DFT results

PuPd in Pnma
functional: PET-OMat-S (machine-learned potential)
bulk modulus: 72 GPa

tetragonal CrCu2 in I4/mmm, #139
functional: HSE06
remark: not the ground state; doubtful
calculated band gap: 0.00 eV

cubic yttrium sesquicarbide (Y2C3) in I-43d, #220, under an applied pressure of 8 GPa
functional: r²SCAN
volume: 13.2 Å³/atom

hexagonal V2GaGe in P63/mmc, #194
functional: PBEsol
lowest optical phonon at the zone centre (negative if imaginary): 106.1 cm⁻¹

trigonal hafnium molybdate (HfMo2O8) in P-3m1, #164
functional: rVV10
remark: doubtful: it relaxed to a cell whose proportions differ from the given one's by over 8%
elastic constant C44: -28.76 GPa

Cs3NaS4 in Immm
functional: AM05
remark: doubtful: it includes the strain energy of another functional's geometry
energy of formation: -0.85 eV/atom

nitronium nitrate (nitric anhydride), under an applied pressure of 2 GPa
functional: r²SCAN+D4
volume: 10.7 Å³/atom
experimental value: N2O5 (P63/mmc) at ambient pressure: volume 11.89 Å³/atom (diffraction)

rhombohedral Pb4SnSTe4 in R-3m, #166
functional: PBEsol
remark: doubtful: the gap is so narrow that the bands may be inverted
mean electron mass: 0.12 m_e

ScZn3AlO6 in R3m
functional: evGW0@r²SCAN
calculated band gap: 4.47 eV

monoclinic CsTaAs2O8 in C2/m, #12, (010) in-plane biaxial strain of -0.5%
functional: HSE06
remark: doubtful
hole mass (harmonic mean over directions): 4.262 m_e

trigonal In7Bi2 in P-31m, #162
functional: r²SCAN
remark: doubtful
density of states within about 0.2 eV of the Fermi level: 0.466 states/eV per atom

carbon dioxide-I, under an applied pressure of 2 GPa
functional: HSE06+D3
remark: without LO-TO splitting
top optical phonon: 2467 cm-1
experimental value: CO2 (alpha-CO2 (cubic), Pa-3): highest zone-centre phonon 2344 cm⁻¹ (film, 65 K, infrared transmission spectroscopy)

orthorhombic CuS2TaO7 in Cmcm, #63
functional: MACE-MPA-0+D3(BJ) (machine-learned potential)
volume: 13.7 Å³/atom

tetragonal Sr2PtH4 in I4/mmm, #139
functional: vdW-DF-cx
mean electron mass: 0.38 m_e

rhombohedral Ba2BiTaO6 in R-3, #148
functional: v2-sregTM
remark: doubtful
hole mass (harmonic mean over directions): 0.417 m_e

Ru2VO6 in P42/mnm
functional: r²SCAN
density of states within about 0.4 eV of the Fermi level: 0.578 states/eV per atom
shear modulus (Hill average): 103.1 GPa
Young's modulus (Hill average): 275.3 GPa
elastic constant C11: 350.7 GPa
elastic constant C12: 266.0 GPa
elastic constant C13: 235.1 GPa

orthorhombic ordered Cd0.25Hg0.25Zn0.5Te in Aem2, #39, Cm chemical order, 62% hetero-pairs
functional: HSE06
volume: 32.0 Å³/atom

trigonal Mo2TaSe2Te4 in P3m1, #156
functional: HSE06
remark: doubtful: it includes the strain energy of another functional's geometry
energy of formation: -0.53 eV/atom

monoclinic Sr2AgAuO4 in C2/m, #12
functional: PBEsol
remark: doubtful: two programs disagree under PBEsol
hole mass (harmonic mean over directions): 0.769 m_e

cubic Ba2RuFeO6 in Fm-3m, #225, -0.75% axial strain in the [111] direction
functional: HSE06
largest spin moment on one atom: 4.170 μB

trigonal Ba3ScRu2O9 in P-3m1, #164
functional: MACE-MPA-0 (machine-learned potential)
bulk modulus: 147 GPa

triclinic C4Cl4S3 in P-1, #2, under an applied pressure of 1 GPa
functional: HSE06+D3
calculated band gap: 3.07 eV

cubic ScIrCoGe in F-43m, #216, under an applied pressure of 5 GPa
functional: SCAN+rVV10
net moment: 0.26 μB/atom

orthorhombic CoRu2 in Cmcm, #63
functional: PBEsol
volume: 12.3 Å³/atom

O3-lithium cobaltate
functional: PBEsol
energy of formation: -1.59 eV/atom
experimental value: formation enthalpy -678.1 kJ/mol (powder, 298 K, high-temperature oxide melt drop solution calorimetry)

MnCo2Ge in Fm-3m, +1.6% biaxial strain in the (001) plane, other dimensions held
functional: PBEsol
net moment: 1.25 μB/atom
experimental value: unstrained MnCo2Ge (Fm-3m): saturation moment per atom 1.27 μB (low temperature compared to Tc, SQUID magnetometry)

orthorhombic Fe2Co in Cmcm, #63
functional: PET-OMat-S (machine-learned potential)
volume: 11.5 Å³/atom

trigonal Sn3Mn3Se2Te4 in P3m1, #156
functional: vdW-DF
net moment: 1.17 μB/atom

trigonal LaIrBiO6 in P-31c, #163
functional: r²SCAN
energy of formation: -1.78 eV/atom

monoclinic ordered MoTe1.75Se0.25 in Cm, #8, (100) in-plane biaxial strain of -2.4%
functional: r²SCAN+rVV10
longest distance from Te to its first shell of neighbours: 2.716 Å
strain normal to the (100) plane: 1.311 %

hexagonal strontium digallide (SrGa2) in P6/mmm, #191, +4.5% axial strain in the [1-100] direction
functional: PBEsol+D3(BJ)
remark: without LO-TO splitting
top optical phonon: 228 cm-1

tetragonal MnCo3Pt2Ni2 in P-4m2, #115, under an applied pressure of 16 GPa
functional: HSE06
calculated band gap: 0.00 eV